AsP3 (R3), neutral As interstitial, 36-atom cell, P-rich by DFT (PBEsol) -> energy of formation 1.75 eV
ordered ZnS<sub>0.25</sub>Se<sub>0.75</sub> (P3m1, #156), (11-20)-oriented surface, 9.8 Å thick layer by PBEsol+D3(BJ) -> E<sub>vac</sub> − E<sub>VBM</sub> 5.96 eV
TiNiSb (F-43m) by TM -> density of electronic states g(E) within roughly 0.4 eV on either side of the Fermi level 1.147 states/eV per atom
Sc<sub>2</sub>AsTe (P6<sub>3</sub>/mmc, #194), neutral native As interstitial, supercell of 32 atoms by DFT (PBEsol) (remark: doubtful: the average over energy may be far from the value at the Fermi level itself, and can even change the other way) -> density of electronic states g(E) within roughly 0.4 eV on either side of the Fermi level 0.453 states/eV per atom
Ag<sub>7</sub>Cu (P4/mmm, #123) by hybrid DFT (HSE06) (remark: doubtful: it includes the strain energy of another functional's geometry) -> enthalpy of formation 0.02 eV per atom
ordered LuSe<sub>0.5</sub>S<sub>0.5</sub> (P4/mmm, #123) by hybrid DFT (HSE06) -> computed E<sub>gap</sub> 0.00 eV
BaMgAu (P-62m, #189), (10-10)-oriented surface, 14.0 Å thick layer by DFT (r2SCAN) -> work function φ 2.20 eV
Nb<sub>3</sub>Au (P4/mmm, #123), (110)-oriented surface, 9.5 Å thick layer by DFT (r2SCAN) -> mean nearest-neighbour (NN) spacing 2.730 Å, vertical distance between the film's topmost and bottommost nuclei 7.220 Å, minimum distance between any two atoms 2.674 Å
BaCu<sub>2</sub>InS<sub>4</sub> (I-42m, #121), substitutional Al impurity at the In site, on 1 of 4 sublattice sites by rev-vdW-DF2 (remark: doubtful: it includes the strain energy of another functional's geometry) -> substitutional energy -1.53 eV
ordered W<sub>0.25</sub>Mo<sub>0.75</sub>STe (P-6m2, #187), substitutional Br impurity at the S site (next to 3 Mo), on 1 of 16 sublattice sites by r2SCAN+rVV10 -> cell parameter a 3.354 Å, lattice parameter c 26.79 Å, average bond length at the dopant site (3 nearest neighbors) 2.652 Å, ΔV/V (per-atom volumes) 1.094 %
InSe<sub>3</sub> (P1, #1), substitutional Bi impurity at the Se site (site 6 of 6), doped with 2.78% bismuth by r2SCAN+D3(BJ) -> computed largest gap near E<sub>F</sub> 0.569 eV, computed energy gap between occupied and unoccupied states 0.569 eV
zinc selenide (ZnSe) (C222, #21) by SevenNet-l3i5 (machine-learned potential) -> volume per atom 21.5 Å³ per atom; vs observed: ZnSe (F-43m): volume 22.55 Å³/atom (diffraction)
Ba<sub>2</sub>UCoO<sub>6</sub> (Fm-3m, #225) by MACE-MPA-0 (machine-learned potential) -> modulus of rigidity (Hill average) 18.84 GPa, E<sub>Hill</sub> 53.09 GPa, C<sub>11</sub> 102.6 GPa, C<sub>12</sub> 95.00 GPa, C<sub>44</sub> 46.20 GPa, ν<sub>VRH</sub> 0.409
Ag<sub>5</sub>Al (P4/mmm, #123), neutral Al vacancy defect, supercell of 24 atoms by hybrid DFT (HSE06) (remark: doubtful) -> density of electronic states g(E) within roughly 0.4 eV on either side of the Fermi level 0.269 states/eV per atom
CdSiPAs (Cc, #9), (010)-oriented surface, 12.2 Å thick layer by DFT (r2SCAN) -> surface energy 0.71 J/m2
Sr<sub>2</sub>Au<sub>4</sub>ZnAl<sub>3</sub> (C222, #21), substitutional Ag impurity at the Au site (site 1 of 3), on 1 of 12 sublattice sites by DFT (PBEsol) -> density of electronic states g(E) within roughly 0.4 eV on either side of the Fermi level 0.500 states/eV per atom